First-principles data

GaBP₂ (P4̄m2) was studied in r²SCAN, where its harmonic average of the effective mass of holes over crystal directions equals 0.244 m_0, its arithmetic mean of the Voigt and Reuss shear moduli equals 91.02 GPa, its VRH-averaged elastic modulus E equals 217.7 GPa, its elastic modulus C11 equals 247.7 GPa and its elastic modulus C12 equals 32.16 GPa. Within HSE, Sn₃Ge₁₂Si (R3m) (-0.8% biaxial strain in the (0001) plane) is found to have a calculated E_gap of 0.0 eV. CrCo₂PdN (P4/mmm) was studied in GGA-PBEsol, where its volume equals 11 Å³ per atom. Within DFT-LDA, In₅AlN₃As₃ (P3m1) is found to have an electronic DOS in a window of about ±0.4 eV centered on the Fermi energy of 0.103 states/eV per atom. CI₃F (Pnma) (at 4.5 GPa) was studied in r2SCAN+rVV10, where its volume equals 25 Å³ per atom. magnesium orthosilicate (Mg₂SiO₄) (C2/m) was studied in TPSS, where its volume equals 9 Å³ per atom. Experiment gives Mg2SiO4 (Pnma) a volume of 10.37 Å³/atom (295 K, diffraction). Nb2CrMn3Ni6 (C2/m) (on the lattice of Nb2CrMn3Ru6) was studied in DFT-LDA, where its magnetization M equals 1.2 μ_B/atom. NiGeO₃ (R32) was studied in GGA-PBEsol, where its formation energy from the elements equals -1.3 eV atom⁻¹. Ca2LaNbO6 (P21/c) (+1% uniaxial strain along [001]) was studied in GGA-PBEsol (remark: doubtful), where its harmonic average of the effective mass of holes over crystal directions equals 3.464 m_0. Within DFT-LDA, copper(II) selenide (CuSe) (I4/m) is found to have an electronic DOS in a window of about ±0.2 eV centered on the Fermi energy of 0.357 states/eV per atom. Within r²SCAN, B19 TiAu (Pmma) is found to have a calculated E_gap of 0.0 eV. CuIn₃Sb₂Te₂ (P4̄m2) was studied in SG4, where its volume equals 32 Å³ per atom.